{"compound": "Fe3NiSi", "space_group": "No. 198", "system": "+3.6% (001) biaxial strain", "method": "SevenNet-l3i5 (machine-learned potential)", "volume per atom [Å^3/atom]": 12}
{"compound": "Ge5C3", "space_group": "Amm2", "system": "at 5 GPa", "method": "SCAN", "volume per atom [Å^3/atom]": 14}
{"compound": "Pb2SnTiO6", "space_group": "No. 99", "system": "+2% (001) biaxial strain", "method": "r²SCAN", "volume per atom [Å^3/atom]": 13}
{"compound": "CaSn2CdO4", "space_group": "No. 6", "system": "P = 3 GPa", "method": "MACE-MPA-0 (machine-learned potential)", "volume per atom [Å^3/atom]": 18}
{"compound": "SrHgPBr", "space_group": "Pmm2", "system": "-2% uniaxial strain along [001]", "method": "GGA-PBE", "volume per atom [Å^3/atom]": 31}
{"compound": "AlCu", "space_group": "No. 2", "measured": "AlCu (C2/m): volume = 14.03 Å³/atom (diffraction)", "method": "r²SCAN", "volume per atom [Å^3/atom]": 14}
{"compound": "rock-salt ScN", "space_group": "Fm-3m", "system": "+2.4% uniaxial strain along [110]", "measured": "unstrained ScN (Fm-3m): volume = 11.46 Å³/atom (diffraction)", "method": "GGA-PBE", "volume per atom [Å^3/atom]": 12}
{"compound": "Li2MgMnPd4", "space_group": "No. 166", "system": "-1.2% (0001) biaxial strain", "method": "GGA-PBEsol", "volume per atom [Å^3/atom]": 14}
{"compound": "B1 rubidium chloride", "system": "+3% (001) biaxial strain", "measured": "unstrained RbCl (Fm-3m): volume = 35.63 Å³/atom (diffraction)", "method": "PET-MAD-S 1.6 (machine-learned potential)", "volume per atom [Å^3/atom]": 38}
{"compound": "TiTaW2", "space_group": "Cmm2", "method": "PET-OMat-S (machine-learned potential)", "volume per atom [Å^3/atom]": 17}
{"compound": "In4Ga4As3Sb5", "space_group": "No. 25", "method": "PET-OMat-S (machine-learned potential)", "volume per atom [Å^3/atom]": 31}
{"compound": "Al2B3N4P", "space_group": "No. 44", "method": "GGA-PBE", "volume per atom [Å^3/atom]": 9}
{"compound": "Ti4CN3", "space_group": "No. 12", "system": "+2.4% (001) biaxial strain", "method": "GGA-PBEsol", "volume per atom [Å^3/atom]": 10}
{"compound": "chalcopyrite MgSiP2", "space_group": "I-42d", "measured": "volume = 20.65 Å³/atom (diffraction)", "method": "GGA-PBEsol", "volume per atom [Å^3/atom]": 21}
{"compound": "GeSi3O8", "space_group": "C2/m", "system": "+0.75% biaxial strain in the (010) plane", "method": "PET-MAD-S 1.6 (machine-learned potential)", "volume per atom [Å^3/atom]": 8}
{"compound": "PdNiGeSi", "space_group": "No. 6", "system": "uniaxial strain ε = -1% along [100]", "method": "PET-OMat-S (machine-learned potential)", "volume per atom [Å^3/atom]": 14}
{"compound": "ScInBN3", "space_group": "P3m1", "method": "LAK", "volume per atom [Å^3/atom]": 10}
{"compound": "CoIrNi2Si8", "space_group": "No. 166", "system": "uniaxial strain ε = +2% along [0001]", "method": "GFN1-xTB (tight binding)", "volume per atom [Å^3/atom]": 15}
{"compound": "NbMo3N4", "space_group": "No. 10", "method": "GGA-PBE", "volume per atom [Å^3/atom]": 10}
{"compound": "GeTiO4", "space_group": "No. 31", "method": "LDA", "volume per atom [Å^3/atom]": 10}
{"compound": "CsKFCl", "space_group": "P4/mmm", "method": "PET-MAD-S 1.6 (machine-learned potential)", "volume per atom [Å^3/atom]": 33}
{"compound": "CoRuAl2", "space_group": "No. 123", "system": "uniaxial strain ε = -3% along [001]", "method": "MACE-MPA-0 (machine-learned potential)", "volume per atom [Å^3/atom]": 12}
{"compound": "Pb2HfTiS6", "space_group": "No. 25", "system": "P = 4 GPa", "method": "CHGNet 0.3.0 (machine-learned potential)", "volume per atom [Å^3/atom]": 23}
{"compound": "SnHgSeTe", "space_group": "No. 25", "system": "uniaxial strain ε = +4.5% along [010]", "method": "GGA-PBEsol", "volume per atom [Å^3/atom]": 28}
{"compound": "NbP (niobium monophosphide)", "space_group": "No. 109", "system": "-1.5% (110) biaxial strain", "method": "GGA-PBE", "volume per atom [Å^3/atom]": 16}
{"compound": "AgCu2Sn", "space_group": "No. 216", "system": "P = 8 GPa", "method": "GGA-PBEsol", "volume per atom [Å^3/atom]": 15}
{"compound": "cubic perovskite potassium trifluoromanganate", "space_group": "No. 221", "measured": "volume = 14.70 Å³/atom (298 K, diffraction)", "method": "r²SCAN", "volume per atom [Å^3/atom]": 15}
{"compound": "Fe2PtMn9", "space_group": "No. 123", "system": "uniaxial strain ε = +1.5% along [100]", "method": "SevenNet-0 (machine-learned potential)", "volume per atom [Å^3/atom]": 11}
{"compound": "PbZrO3 (lead(II) zirconate)", "space_group": "No. 38", "system": "P = 1.5 GPa", "measured": "PbZrO3 (Amm2) at ambient pressure: volume = 14.36 Å³/atom (diffraction)", "method": "MACE-MPA-0 (machine-learned potential)", "volume per atom [Å^3/atom]": 15}
{"compound": "Zr3Al3C5", "space_group": "No. 194", "system": "uniaxial strain ε = +3% along [0001]", "method": "r²SCAN", "volume per atom [Å^3/atom]": 12}
{"compound": "MgS (magnesium monosulfide)", "space_group": "No. 186", "measured": "MgS (Fm-3m): volume = 17.61 Å³/atom (diffraction)", "method": "r²SCAN", "volume per atom [Å^3/atom]": 23}
{"compound": "Co (cobalt metal)", "space_group": "No. 225", "measured": "volume = 11.13 Å³/atom (diffraction)", "method": "LDA", "volume per atom [Å^3/atom]": 10}